cubic VFe in Pm-3m, #221 by r2SCAN -> volume 12.7 Å³/atom [experiment: volume = 12.32 Å³/atom (diffraction)]
rhombohedral Cs2La3SbTe4 in R-3m, #166 by r2SCAN+rVV10 -> calculated least direct gap 1.52 eV
Cs2CrPS5 in P21 by r2SCAN+rVV10 -> largest atomic moment 2.51 μB, magnetisation 0.00 T, lead of parallel spins over the best other order -106 meV per magnetic atom
NaMnVO4 in Cmcm by r2SCAN+U -> largest atomic moment 3.98 μB, magnetisation 0.00 T, lead of parallel spins over the best other order -12 meV per magnetic atom
NbIrGa in F-43m by r2SCAN -> formation energy -0.51 eV/atom
cubic TiRu3B in Pm-3m, #221 by r2SCAN -> magnetic moment 0.00 μB/atom
FeOF in P4/mbm by r2SCAN+U -> largest atomic moment 3.83 μB, magnetisation 0.00 T, lead of parallel spins over the best other order -264.9 meV per magnetic atom [experiment: FeOF (P42/mnm): ordered moment = 4.8 μB (for Fe, 4.2 K)]
triclinic Tl2CO3·H2O in P1, #1 by HSE06 -> calculated least direct gap 4.41 eV